At the HSE level, Ti2NbMg intermetallic (No. 123) (fixed Ti2NbIn cell) shows a calculated energy band gap of 0.0 eV. According to MACE-MPA-0+D3(BJ) (machine-learned potential), Ba3Mg2CdO6 (barium magnesium cadmium oxide) (No. 5) has a V/N of 18 Å3/atom. At the WC level, Ba2SrCaO8 (barium strontium calcium oxide) (No. 71) shows a largest normal-mode wavenumber at the simulation cell's Brillouin-zone center of 913.1 cm^-1. In experiments on CaZn2Ge2 (I4/mmm), the volume is 19.23 Å³/atom (diffraction). At the GGA-PBEsol level, CaZn2Ge2 (calcium zinc germanide) (No. 69) (remark: doubtful: it relaxed to a cell whose proportions differ from the given one's by over 8%) shows a V/N of 19 Å3/atom. According to GGA-PBEsol, CaK2Ge2S4 (No. 12) has a bulk elastic modulus of 29 GPa. According to vdW-DF3-opt1, Cs3Au2Cl (cesium gold chloride) (No. 71) has a calculated E_g (direct) of 2.549 eV. At the HSE level, AlIn3PAs3 (No. 160) (-3% [1-100] uniaxial strain) shows a lowest optical-branch frequency at the BZ center (negative for an imaginary mode) of 38.68 cm^-1. According to r²SCAN, CaInGe (P63/mmc) has a V/N of 24 Å3/atom. According to MACE-MPA-0 (machine-learned potential), In2GeO (No. 122) has a V/N of 22 Å3/atom. At the GGA-PBEsol level, Hf2BSe (No. 160) (remark: without LO-TO splitting) shows a maximum zone-center phonon frequency (no LO-TO splitting) of 573 cm^-1. At the r²SCAN level, BaSb2O6 (No. 123) (biaxial ε_∥ = +1%, (001) plane) (remark: without LO-TO splitting) shows a maximum zone-center phonon frequency (no LO-TO splitting) of 914 cm^-1. At the MACE-MPA-0 (machine-learned potential) level, SnSi5 (tin silicide) (No. 156) (biaxial ε_∥ = +1.5%, (0001) plane) shows a V/N of 23 Å3/atom. At the GFN1-xTB (tight binding) level, ZrTi3S8 (R-3m) (remark: doubtful: the gap is so narrow that the bands may be inverted) shows an average electron effective mass of 1.34 m_0. According to HSE, Zn2Hg3STe4 (No. 8) has a formation energy of -0.4 eV/atom. At the GLLB-SC level, AgAlSnS4 (I-4) (+1.6% biaxial strain in the (001) plane) shows a calculated energy band gap of 3.0 eV. According to PET-MAD-S 1.6 (machine-learned potential), Pb4SSe2Te (No. 123) (biaxial ε_∥ = +0.5%, (001) plane) (remark: without LO-TO splitting) has a maximum zone-center phonon frequency (no LO-TO splitting) of 186 cm^-1. According to WC, Ba3La (Fm-3m) has a bulk elastic modulus of 15 GPa. At the DFT-LDA level, B2 AlPd (No. 221) shows a N(E) within ~0.2 eV of E_F of 0.311 states/eV per atom and a Fermi-surface average of v_F of 10.54 10⁵ m/s. At the GGA-PBEsol level, Ga3NAs2 (No. 119) (biaxial ε_∥ = +0.5%, (001) plane) (remark: without LO-TO splitting) shows a maximum zone-center phonon frequency (no LO-TO splitting) of 429 cm^-1. According to HSE, Pt2Si3 (platinum silicide) (No. 194) has a N(E) within ~0.2 eV of E_F of 0.215 states/eV per atom. According to r²SCAN, In8P4As3Sb (No. 156) has a unit-cell parameter a of 4.276 Å, a c of 28.19 Å, a crystal density of 5.167 g cm⁻³ and an average nearest-neighbor distance of 2.599 Å. According to AFQMC, MgB2GeN4 (I-42m) has a cohesive energy per atom of 5.206 eV/atom. At the PET-OMAD-S (machine-learned potential) level, ZrSSe (No. 62) shows a V/N of 21 Å3/atom. At the r²SCAN level, Ca2Y4Pt5Au intermetallic (No. 139) shows a calculated energy band gap of 0.0 eV. In experiments on Ca3Ga3Si2TaO14 (P321), the static permittivity is 21.62 (along c, 295 K, free). At the r2SCAN+D3(BJ) level, Ca3Ga3Si2TaO14 (No. 150) shows a static dielectric constant ε_0 of 24. According to RPA@r2SCAN, Zn2GeO4 (No. 121) has a formation energy of -1.8 eV/atom. At the GGA-PBEsol level, Mg2NiN2 (C2/m) (+3% biaxial strain in the (001) plane, other dimensions held) (remark: without LO-TO splitting) shows a maximum zone-center phonon frequency (no LO-TO splitting) of 706 cm^-1. At the DFT-LDA level, Zn4S2SeTe (Cm) shows a hole effective mass m_h* harmonically averaged over directions of 0.302 m_0, a Voigt–Reuss–Hill shear modulus of 31.15 GPa, an E_Hill of 81.60 GPa, a VRH Poisson's ratio of 0.310 and a polycrystalline longitudinal sound velocity of 4.690 km/s. According to HSE, PtMg2 intermetallic (No. 225) (remark: doubtful) has a N(E) within ~0.4 eV of E_F of 0.289 states/eV per atom. According to MS-PBEl, Hf2ZrSSe5 (No. 156) has an average electron effective mass of 0.56 m_0. According to r²SCAN, TaLa2KS4O2 (No. 2) has a crystal density of 4.758 g cm⁻³, an average nearest-neighbor distance of 2.346 Å, a unit-cell parameter a of 5.971 Å, a lattice constant b of 6.717 Å, a c of 6.913 Å and a mean distance between the potassium site and the 6 closest atoms of 3.079 Å. At the TASK level, Al3Ga3TeSe2S3 (No. 157) shows a calculated E_g (direct) of 2.650 eV.